Q: What does r²SCAN give for Cu9GaAl2 (P4/mmm, no. 123)?
A: The lattice constant a is 3.649 Å and the lattice constant c is 10.90 Å.

Q: What does r²SCAN give for InGa5AlSb7 (Cm, no. 8)?
A: The lattice constant a is 31.32 Å, the lattice constant b is 4.385 Å and the lattice constant c is 6.195 Å.

Task: estimate the r²SCAN result for TiCo2Al3 (P4/mmm, no. 123).
Answer: lattice constant a 2.810 Å, lattice constant c 9.741 Å, density 5.327 g/cm³, mean distance to the nearest neighbour 2.509 Å and shortest distance between two atoms 2.448 Å

Q: What does r²SCAN give for Pd4Au3Sn2 (C2/m, no. 12)?
A: The lattice constant a is 8.660 Å, the lattice constant b is 4.170 Å, the lattice constant c is 8.666 Å, the density is 13.64 g/cm³, the mean distance to the nearest neighbour is 2.772 Å and the β of the conventional cell is 102.8 °.

Task: estimate the r²SCAN result for Nb2RuB2 (P4/mnc, no. 128).
Answer: lattice constant a 5.900 Å and lattice constant c 6.809 Å

Q: What does HSE06 give for CaZrSi2O7 (C2, no. 5)?
A: The lattice constant a is 6.846 Å, the lattice constant b is 8.691 Å and the lattice constant c is 4.691 Å.
Experiment gives it a = 6.852 Å (single crystal, single-crystal X-ray diffraction, on the paper's own axes).

Task: estimate the r²SCAN result for C substituting for Ge (site 1 of 2) in GeSe2 (Fdd2) (1 in 12).
Answer: lattice constant a 12.42 Å, lattice constant b 23.49 Å, lattice constant c 7.402 Å, mean distance from the doped site to its 4 nearest neighbours 1.995 Å and change in volume per atom -1.674 %

Q: What does r²SCAN give for an indium dopant on a tin site (site 1 of 3) in TiFe6Sn6 (P6/mmm, no. 191) (1/18 substitution) (remark: not the ground state)?
A: The lattice constant a is 5.321 Å, the lattice constant c is 8.939 Å, the mean distance from the doped site to its 6 nearest neighbours is 2.701 Å and the change in volume per atom is 0.104 %.

Q: What does r²SCAN give for an indium dopant on an iridium site in Ba2IrO4 (I4/mmm, no. 139) (1/5 substitution)?
A: The lattice constant a is 4.052 Å, the lattice constant c is 13.33 Å, the mean distance from the doped site to its 6 nearest neighbours is 2.143 Å and the change in volume per atom is 1.935 %.

Q: What does HSE06 give for Mo substituting for Mg in MgLa2GeO6 (R-3) (1 in 4)?
A: The lattice constant a is 5.575 Å, the lattice constant c is 13.19 Å, the mean distance from the doped site to its 6 nearest neighbours is 2.142 Å and the change in volume per atom is 1.411 %.

Q: What does HSE06+D3 give for Te2O3F2 (P-1, no. 2)?
A: The lattice constant a is 5.223 Å, the lattice constant b is 6.234 Å, the lattice constant c is 6.985 Å, the density is 5.390 g/cm³, the mean distance to the nearest neighbour is 1.902 Å and the mean spacing of the layers is 6.465 Å.
Experimentally, it has a = 5.153, b = 6.257, c = 6.888 Å (single crystal, single-crystal X-ray diffraction, on the paper's own axes).

Q: What does r²SCAN give for S substituting for As (site 1 of 2) in In4P3As (P3m1) (1 in 6)?
A: The lattice constant a is 4.211 Å, the lattice constant c is 27.57 Å, the mean distance from the doped site to its 4 nearest neighbours is 2.641 Å and the change in volume per atom is 0.179 %.

Q: What does r²SCAN give for a silicon dopant on a germanium site (9-fold site) in LaRh6Ge4 (P-6m2, no. 187) (Si doping level: 25%)?
A: The lattice constant a is 7.132 Å, the lattice constant c is 3.860 Å, the mean distance from the doped site to its 9 nearest neighbours is 2.480 Å and the change in volume per atom is -1.791 %.

Q: What does r²SCAN give for an arsenic dopant on a tellurium site (site 2 of 5) in ordered Ga1.5Al0.5Se0.5Te2.5 (Cm, no. 8) (1/15 substitution)?
A: The lattice constant a is 13.79 Å, the lattice constant b is 4.096 Å, the lattice constant c is 12.15 Å, the mean distance from the doped site to its 3 nearest neighbours is 2.431 Å and the change in volume per atom is -1.806 %.

Q: What does HSE06 give for a silver dopant on a copper site in ordered CuIn0.5Al0.5Te2 (I-42m, no. 121) (Ag doping level: 10%)?
A: The lattice constant a is 6.159 Å, the lattice constant c is 12.38 Å, the mean distance from the doped site to its 4 nearest neighbours is 2.764 Å and the change in volume per atom is 1.079 %.

Q: What does r²SCAN give for a zinc dopant on a cobalt site in A15 V3Co (1/8 substitution)?
A: The lattice constant a is 4.630 Å, the mean distance from the doped site to its 12 nearest neighbours is 2.627 Å and the change in volume per atom is 0.939 %.